Simulation summary

According to HSEsol, BaAu2BAs in I4mm has a calculated band gap of 0.00 eV. At the TASK level, SbInSe2Te in Cm (fixed SbGaSe2Te cell) shows a calculated band gap of 0.49 eV. According to HSE, InAl2N3 in P-3m1 (at 9 GPa) has a calculated band gap of 4.12 eV. According to r²SCAN, CdZn2S2Te in Imm2 has a calculated band gap of 1.05 eV. At the B1WC level, Sc5AgSe8 in F-43m shows a calculated band gap of 2.12 eV. At the r²SCAN level, NaTl2NbSe4 in I-42m shows a calculated band gap of 2.08 eV. At the SCAN level, NbRuIr2 in P4/mmm shows a calculated band gap of 0.00 eV. At the TASK level, LuTaSe4 in P2/c shows a calculated band gap of 1.13 eV. At the HSE level, NbW in Pmm2 shows a calculated band gap of 0.00 eV. According to HSE, SrSi in R-3m has a calculated band gap of 0.00 eV. According to MS2, HfTi2B6 in P6/mmm has a calculated band gap of 0.00 eV. Experimentally, Mg0.5Zn0.5O (alloy, P63mc) has a band gap of 4.5 eV (film). According to HSE, ordered Mg0.5Zn0.5O in P-4m2 ((001)-plane biaxial strain: -4.5%, cell clamped out of plane) has a calculated band gap of 3.67 eV.